DFT results

* ZrFeO3 (R-3): SevenNet-0 (machine-learned potential) (remark: not the ground state) polycrystalline shear modulus in the Voigt-Reuss-Hill approximation 25.36 GPa, isotropic Young's modulus in the Voigt–Reuss–Hill (VRH) scheme 71.38 GPa, ν_VRH 0.407, speed of sound (longitudinal, polycrystalline) 5.596 km/s, polycrystalline transverse sound velocity 2.212 km/s, elastic-constant Debye temperature TD 321.5 K
* ordered Zr0.5Ti0.5O2 (Cm), uniaxial strain ∥ [010]: +0.8%: PBEsol (remark: doubtful) electron effective mass 4.75 m_0
* FeMg3Te4 (P-4m2): revPBE near-Fermi-level density of states (DOS, window half-width ≈ 0.4 eV) 0.339 states/eV per atom, maximum local spin moment 2.967 Bohr magnetons
* Ga3InTe2Se2 (P3m1), P = 1 GPa: PBE+D3(BJ) cell volume per atom 27.5 Å3/atom
* ZnNi3O4 (Pm-3n): PBEsol theoretical bandgap energy 0.00 eV
* NbTaLi2O6 (C2), +1.5% axial strain along [010] at fixed cross-section: PBE theoretical bandgap energy 3.76 eV
* ordered Al0.5Ga1.5O3 (R3), +2% biaxial strain in (0001), no Poisson relaxation: PBE mean nearest-neighbour (NN) spacing 1.955 Å, shortest Al–neighbor distance in the first coordination shell 1.927 Å, maximum first-shell Al–neighbour separation r_max 2.010 Å
* chromium orthoborate (R-3c): MACE-MPA-0 (machine-learned potential) lowest zone-centre optic mode frequency (negative when imaginary) 251.2 cm-1
* titanium orthosilicate (F-43m): HSE06 theoretical bandgap energy 5.91 eV
* LiNbS3 (R-3), +0.75% uniaxial strain along [1-100]: PBEsol average Poisson strain -0.200 %
* In2GaAl3P6 (Cm): PBE0@PBE theoretical lowest direct bandgap 2.827 eV
* ordered SnSe0.5Te0.5 (R-3m), in the Pb2SeTe lattice: PBEsol mean nearest-neighbour (NN) spacing 3.102 Å, mean bond length between the Sn site and its 6 nearest neighbours 3.137 Å
* RbBa2PCl2 (P-6m2): PET-OMat-S (machine-learned potential) (remark: without LO-TO splitting) top zone-centre optical mode 253 cm-1
* GeSi2N4 (Imma), -2.4% isotropic strain within the (001) plane: MACE-MPA-0 (machine-learned potential) cell volume per atom 8.7 Å3/atom
* SnCdCu2O4 (I4mm), P = 5 GPa: rev-vdW-DF2 near-Fermi-level density of states (DOS, window half-width ≈ 0.2 eV) 0.392 states/eV per atom
* WSi3C4 (P3m1), +2.25% isotropic strain within the (0001) plane: SCAN theoretical bandgap energy 0.00 eV
* ordered AlSe0.75S0.25 (P3m1), uniaxial strain ∥ [11-20]: -0.5%: PET-OMAD-S+D3(BJ) (machine-learned potential) cell volume per atom 22.6 Å3/atom
* iron dichloride (C2/m), in the CuCl2 lattice: rev-vdW-DF2 magnetic moment 1.33 μ_B/atom [experiment: unstrained FeCl2 (R-3m): saturation moment per atom 1.467 μB (single crystal, in a saturating field, 4.2 K, saturation magnetisation above the metamagnetic transition)]
* defect chalcopyrite zinc indium selenide: PBEsol theoretical bandgap energy 0.91 eV [experiment: band gap 1.82 eV (defect chalcopyrite, photoelectric)]
* Re2SeMoO12 (P4mm), on the lattice of Re2WMoO12: PBE+U theoretical bandgap energy 0.00 eV
* Ga2AlN3 (Cm): PBE+D3(BJ) (remark: doubtful: it includes the strain energy of another functional's geometry) formation energy per atom -0.85 eV/atom
* NbTiCrN3 (P3m1), -2% isotropic strain within the (0001) plane: PET-OMat-S (machine-learned potential) energy difference ΔE with respect to the unstrained lattice 8.084 meV/atom, mean in-plane normal stress in the tension-positive convention -6.534 GPa
* 2H-molybdenum(IV) telluride (P63/mmc), P = 0.5 GPa: HSE06@PBE theoretical bandgap energy 1.05 eV [experiment: MoTe2 (2H, P63/mmc) at ambient pressure: band gap 0.88 eV (300 K, infrared measurement at ambient conditions)]
* LiKH2S2 (P-4m2): PBEsol lowest zone-centre optic mode frequency (negative when imaginary) -214.1 cm-1
* C5Si (P3m1), +1.5% biaxial strain in (0001), no Poisson relaxation: PBEsol static dielectric constant 7.9
* Cu2CoNi (I-4m2): PET-OMat-S (machine-learned potential) cell volume per atom 11.3 Å3/atom
* Cd3SSeTe (P3m1), +1.5% isotropic strain within the (0001) plane: r2SCAN (remark: without LO-TO splitting) top zone-centre optical mode 264 cm-1
* Ge2SiN4 (I-42d), -2.25% biaxial strain in the (100) plane, other dimensions held: r2SCAN mean nearest-neighbour (NN) spacing 1.747 Å, shortest Si–neighbor distance in the first coordination shell 1.716 Å, maximum first-shell Si–neighbour separation r_max 1.719 Å
* HgZnSTe (Pmm2): SCAN (remark: doubtful: it includes the strain energy of another functional's geometry) formation energy per atom -0.38 eV/atom
* NiPt2CoGe4 (Pm), uniaxial strain ∥ [100]: -0.8%: r2SCAN near-Fermi-level density of states (DOS, window half-width ≈ 0.2 eV) 0.366 states/eV per atom, energy difference ΔE with respect to the unstrained lattice 0.524 meV/atom, uniaxial stress (+ tensile, − compressive) -1.218 GPa
* ZrTa2HfSi4 (Pmm2): revTPSS near-Fermi-level density of states (DOS, window half-width ≈ 0.2 eV) 0.399 states/eV per atom
* B20 MnSi (P213): vdW-DF-cx near-Fermi-level density of states (DOS, window half-width ≈ 0.2 eV) 0.675 states/eV per atom, DOS spin polarization near EF -45.36 %, maximum local spin moment 0.994 Bohr magnetons [experiment: ordered moment 0.4 μB (B20, for Mn, approximate, low-temperature helical phase)]